{"compound": "chalcopyrite CuAlS2", "space_group": "I-42d", "system": "V substituting for Al, 1 in 8", "method": "r²SCAN", "calculated largest gap near EF [eV]": 1.067, "calculated E_gap (HOMO-LUMO) [eV]": 1.067, "measured": "undoped CuAlS2 (I-42d): band gap = 3.45 eV"}
{"compound": "Zr2TiGeO8", "space_group": "C222", "method": "HSE06", "calculated largest gap near EF [eV]": 4.498, "calculated E_gap (HOMO-LUMO) [eV]": 4.498}
{"compound": "NaP4N7", "space_group": "C2/c", "method": "DSH", "calculated largest gap near EF [eV]": 7.001, "calculated E_gap (HOMO-LUMO) [eV]": 7.001}
{"compound": "tetragonal AgGaS2", "system": "Ti-on-Ag substitution (TiAg), 1 out of 8", "method": "DD-r2SCANH", "remark": "doubtful: the moment doesn't fit the electron count, so bands are partly filled on this k-mesh", "calculated largest gap near EF [eV]": 1.033, "calculated E_gap (HOMO-LUMO) [eV]": 0.000, "net spin magnetic moment per cell [μB]": 2.75, "max. atomic spin moment ms [μB]": 1.643, "measured": "undoped AgGaS2 (chalcopyrite, I-42d): band gap = 2.7 eV (298 K)"}
{"compound": "rock-salt PbSe", "method": "vdW-DF3-opt2", "calculated largest gap near EF [eV]": 0.327, "calculated E_gap (HOMO-LUMO) [eV]": 0.327, "measured": "band gap = 0.28 eV (cubic, 298 K)"}
{"compound": "beta-PbO", "space_group": "Pbcm", "method": "sX-LDA", "calculated largest gap near EF [eV]": 2.675, "calculated E_gap (HOMO-LUMO) [eV]": 2.675, "measured": "band gap = 2.67 eV (orthorhombic, 300 K, indirect)"}
{"compound": "Sc4Al4SO11", "space_group": "P1", "system": "two solute atoms far from each other", "method": "HSE06", "calculated largest gap near EF [eV]": 5.501, "calculated E_gap (HOMO-LUMO) [eV]": 5.501, "pair interaction energy E_int (negative values indicate attraction) [eV]": -0.567}
{"compound": "BeCdGeO4", "space_group": "I-4", "system": "B-on-Be substitution (BBe), 1 out of 5", "method": "TASK", "calculated largest gap near EF [eV]": 4.042, "calculated E_gap (HOMO-LUMO) [eV]": 0.000}
{"compound": "ScAlO3 perovskite", "space_group": "Pnma", "system": "H substituting for O (site 1 of 2), 1 in 24", "method": "PBEsol", "calculated largest gap near EF [eV]": 4.607, "calculated E_gap (HOMO-LUMO) [eV]": 0.000}
{"compound": "AgNCO", "space_group": "P21/m", "system": "Pt substituting for Ag, 1 in 8", "method": "HSE06+D3(BJ)", "calculated largest gap near EF [eV]": 2.747, "calculated E_gap (HOMO-LUMO) [eV]": 1.319, "net spin magnetic moment per cell [μB]": 1, "max. atomic spin moment ms [μB]": 0.397}
{"compound": "BaH2O7Cl2", "space_group": "C2/c", "system": "P-on-O substitution (PO) (site 4 of 4), 1 out of 14", "method": "HSE06", "calculated largest gap near EF [eV]": 2.049, "calculated E_gap (HOMO-LUMO) [eV]": 2.049, "net spin magnetic moment per cell [μB]": 1, "max. atomic spin moment ms [μB]": 0.414}
{"compound": "Ga8P6AsSb", "space_group": "Amm2", "method": "PBEsol", "calculated largest gap near EF [eV]": 0.695, "calculated E_gap (HOMO-LUMO) [eV]": 0.695}
{"compound": "BiSb5SeTe8", "space_group": "P1", "system": "neutral Te vacancy (VTe) (site 8 of 8), 30-atom supercell", "method": "GW (G0W0@r2SCAN)", "calculated largest gap near EF [eV]": 0.337, "calculated E_gap (HOMO-LUMO) [eV]": 0.337}
{"compound": "RbMgCrF6", "space_group": "P312", "method": "r²SCAN", "calculated largest gap near EF [eV]": 3.667, "calculated E_gap (HOMO-LUMO) [eV]": 3.667}
{"compound": "Ga2S3", "space_group": "I41md", "system": "Zn-on-Ga substitution (ZnGa), 1 out of 16", "method": "LDA", "calculated largest gap near EF [eV]": 2.289, "calculated E_gap (HOMO-LUMO) [eV]": 0.000, "measured": "undoped Ga2S3 (monoclinic, Cc): band gap = 3.05 eV (single crystal, 300 K, thermoreflectance)"}
{"compound": "LiNbO3-type ZnTiO3", "space_group": "R3c", "system": "Ge-on-Zn substitution (GeZn), 1 out of 8", "method": "HSE06", "remark": "doubtful", "calculated largest gap near EF [eV]": 2.352, "measured": "undoped ZnTiO3 (R-3): band gap = 3.1 eV"}
{"compound": "Ta2O5", "space_group": "Pmmn", "system": "As-on-O substitution (AsO) (site 1 of 3), 5% As doping", "method": "HISS", "calculated largest gap near EF [eV]": 2.105, "calculated E_gap (HOMO-LUMO) [eV]": 2.105, "net spin magnetic moment per cell [μB]": 1, "max. atomic spin moment ms [μB]": 0.469, "measured": "undoped Ta2O5 (Amm2): band gap = 4.0 eV (powder, diffuse reflectance)"}
{"compound": "AlB5P5As", "space_group": "Pm", "system": "neutral B-on-P antisite (site 5 of 5), 24-atom cell", "method": "GFN1-xTB (tight binding)", "calculated largest gap near EF [eV]": 0.573, "calculated E_gap (HOMO-LUMO) [eV]": 0.000}
{"compound": "Sr2SiS4", "space_group": "P21/m", "system": "Bi substituting for S (site 2 of 3), 1 in 16", "method": "r2SCAN0", "remark": "doubtful", "calculated largest gap near EF [eV]": 2.134, "measured": "undoped Sr2SiS4 (monoclinic P21/m): band gap = 4.35 eV (powder, diffuse reflectance)"}
{"compound": "Sc2Ga3AlN6", "space_group": "P2/m", "system": "neutral N vacancy (VN) (next to 2 Al, 2 Ga and 2 Sc), 24-atom supercell", "method": "HSE06", "calculated largest gap near EF [eV]": 0.634, "calculated E_gap (HOMO-LUMO) [eV]": 0.000}
{"compound": "Ca2AsI", "space_group": "R-3m", "method": "HSE06", "calculated largest gap near EF [eV]": 2.247, "calculated E_gap (HOMO-LUMO) [eV]": 2.247}
{"compound": "GeS2", "space_group": "I-42d", "method": "PBEsol+D3(BJ)", "calculated largest gap near EF [eV]": 2.643, "calculated E_gap (HOMO-LUMO) [eV]": 2.643, "measured": "GeS2 (amorphous): optical gap = 3.2 eV (298 K, approximate)"}
{"compound": "MgCdSTe", "space_group": "Pmm2", "method": "DSH", "calculated largest gap near EF [eV]": 2.457, "calculated E_gap (HOMO-LUMO) [eV]": 2.457}
{"compound": "ordered Sc0.75In0.25N", "space_group": "Cmmm", "system": "neutral Sc vacancy (VSc) (site 2 of 3), 32-atom supercell", "method": "HSE06", "remark": "doubtful: the moment doesn't fit the electron count, so bands are partly filled on this k-mesh", "calculated largest gap near EF [eV]": 0.889, "calculated E_gap (HOMO-LUMO) [eV]": 0.000, "net spin magnetic moment per cell [μB]": 2.251, "max. atomic spin moment ms [μB]": 0.502}